{"formula": "Ni3S2", "sg": "R32, #155", "case": "-3% equibiaxial strain in (0001)", "xc": "PBE", "strain component in the direction normal to (0001) [%]": 2.495}
{"formula": "cubic perovskite CsCdF3", "sg": "Pm-3m, #221", "case": "-2% uniaxial deformation along [110]", "xc": "PBEsol", "volume [Å3/atom]": 17.8}
{"formula": "HfSiC2", "sg": "R3m, #160", "xc": "SevenNet-l3i5 (machine-learned potential)", "softest optical mode frequency at q = 0 (negative if unstable) [cm-1]": 141.0}
{"formula": "TiNbCo4", "sg": "F-43m, #216", "xc": "MACE-MPA-0 (machine-learned potential)", "shear modulus (VRH average) [GPa]": 66.99, "VRH Young's modulus [GPa]": 181.1, "elastic tensor component C11 [GPa]": 278.5, "elastic tensor component C12 [GPa]": 165.1, "elastic tensor component C44 [GPa]": 74.90}
{"formula": "KLaSn2O6", "sg": "Fm-3m, #225", "xc": "PBE", "volumetric mass density [g/cm^3]": 6.164, "average nearest-neighbor distance [Å]": 2.219, "mean Sn-site bond distance (CN = 6) [Å]": 2.050}
{"formula": "ZrTiN2", "sg": "P-6m2, #187", "xc": "LAK", "DOS within ~0.2 eV of E_F [states/eV per atom]": 0.497, "average v_F [10⁵ m/s]": 3.021, "spin polarization P close to the Fermi level [%]": 27.58, "largest on-site spin moment [μ_B]": 0.538}
{"formula": "Cu2LiScF6", "sg": "Fm-3m, #225", "case": "pressurized to 6 GPa", "xc": "r2SCAN", "remark": "doubtful", "harmonic mean of the directional hole effective masses [m_e]": 6.361}
{"formula": "VHfS2Se2", "case": "freestanding sheet, under an in-plane biaxial strain of +1.5%", "xc": "MACE-MPA-0 (machine-learned potential)", "strain energy [meV/atom]": 3.584, "mean in-plane 2D stress (positive = tensile) [N/m]": 1.036}
{"formula": "MoPtSe2Te2", "sg": "P3m1", "xc": "rev-vdW-DF2", "remark": "doubtful", "DOS within ~0.2 eV of E_F [states/eV per atom]": 0.333}
{"formula": "RuAg", "sg": "Cmmm, #65", "case": "pressurized to 3 GPa", "xc": "PBE", "DOS within ~0.2 eV of E_F [states/eV per atom]": 1.263, "average v_F [10⁵ m/s]": 3.814, "spin polarization P close to the Fermi level [%]": 3.99, "largest on-site spin moment [μ_B]": 0.489}
{"formula": "InGaS2", "sg": "P-6m2", "case": "-3% uniaxial strain along [0001]", "xc": "PBE+D3(BJ)", "strain energy [meV/atom]": 3.201, "σ_uniaxial (tensile > 0) [GPa]": -1.421}
{"formula": "HfTiW2N4O4", "sg": "Cm, #8", "xc": "PBE", "harmonic mean of the directional hole effective masses [m_e]": 2.261}
{"formula": "tetragonal CsAuI3", "case": "-2.4% equibiaxial strain in (100)", "xc": "MACE-MPA-0+D3(BJ) (machine-learned potential)", "volume [Å3/atom]": 40.1, "experiment": "unstrained CsAuI3 (I4/mmm): volume = 41.49 Å³/atom (297 K, diffraction)"}
{"formula": "B33 ZrNi", "sg": "Cmcm", "case": "at 15 GPa", "xc": "PBEsol", "volume [Å3/atom]": 14.8, "experiment": "ZrNi (Cmcm) at ambient pressure: volume = 16.65 Å³/atom (diffraction)"}
{"formula": "VSnO4", "sg": "Cmmm", "case": "at 3 GPa", "xc": "AM05", "volume [Å3/atom]": 11.0}
{"formula": "Cd5Al3", "sg": "Amm2, #38", "case": "-1.5% equibiaxial strain in (001)", "xc": "PET-OMat-S (machine-learned potential)", "remark": "doubtful", "volume [Å3/atom]": 21.1}
{"formula": "matlockite (PbFCl)", "sg": "P4/nmm", "xc": "r2SCAN", "volume [Å3/atom]": 20.4, "experiment": "volume = 20.40 Å³/atom (diffraction)"}
{"formula": "LaMnBiO", "sg": "P4/nmm", "case": "at 4 GPa", "xc": "LDA", "largest on-site spin moment [μ_B]": 4.145}
{"formula": "kyawthuite (BiSbO4)", "xc": "PBEsol", "volume [Å3/atom]": 13.1, "experiment": "volume = 12.86 Å³/atom (293 K, diffraction)"}
{"formula": "Sn2TiSe3Te3", "sg": "P3m1", "xc": "optB88-vdW", "DOS within ~0.2 eV of E_F [states/eV per atom]": 0.417}
{"formula": "Ba2InNbO6", "sg": "Amm2, #38", "xc": "AM05", "computed direct gap E_g,dir [eV]": 2.740}
{"formula": "MnWSb2", "sg": "P-3m1, #164", "case": "pressurized to 3 GPa", "xc": "PBEsol", "magnetization M [μB/atom]": 0.73}
{"formula": "Cs2CuGaCl6", "sg": "Fm-3m", "xc": "PBEsol", "remark": "doubtful", "DOS within ~0.2 eV of E_F [states/eV per atom]": 0.100}
{"formula": "CdZn3SSe3", "sg": "R3m, #160", "xc": "PBEsol", "computed direct gap E_g,dir [eV]": 1.231}
{"formula": "HfZr2N3", "sg": "C2/m, #12", "case": "-1% uniaxial deformation along [001]", "xc": "r2SCAN", "volume [Å3/atom]": 11.8}
{"formula": "BaSrZr2O6", "sg": "P4/mmm", "case": "+3% biaxial strain in the (001) plane, other dimensions held", "xc": "r2SCAN", "average nearest-neighbor distance [Å]": 2.291, "shortest O nearest-neighbour distance [Å]": 2.063, "first-shell O bond distance (max.) [Å]": 2.152}
{"formula": "Nb3MoO8", "sg": "Cmmm", "case": "-3% biaxial strain in the (100) plane, other dimensions held", "xc": "PBEsol", "DOS within ~0.4 eV of E_F [states/eV per atom]": 0.444, "spin polarization P close to the Fermi level [%]": 0.61, "largest on-site spin moment [μ_B]": 0.443}
{"formula": "CuZnCr4O8", "sg": "I-4m2, #119", "case": "(100) biaxial strain, ε_∥ = +3.6%, ε_⊥ = 0", "xc": "PBEsol", "average nearest-neighbor distance [Å]": 1.995, "shortest Zn nearest-neighbour distance [Å]": 2.004, "first-shell Zn bond distance (max.) [Å]": 2.029}
{"formula": "Na5LiS6", "sg": "Amm2, #38", "case": "+1.6% equibiaxial strain in (010)", "xc": "PBEsol", "volume [Å3/atom]": 21.5}
{"formula": "Ba4HfSnNb2O12", "sg": "P4/mmm, #123", "xc": "PBEsol", "E_form [eV/atom]": -2.92}
{"formula": "Ag", "sg": "Fm-3m, #225", "xc": "r2SCAN", "volume [Å3/atom]": 17.3, "experiment": "volume = 17.05 Å³/atom (293 K, diffraction)"}
{"formula": "Ba2NF", "sg": "P-3m1, #164", "case": "+1.5% equibiaxial strain in (0001)", "xc": "PBE", "static dielectric constant": 26.3}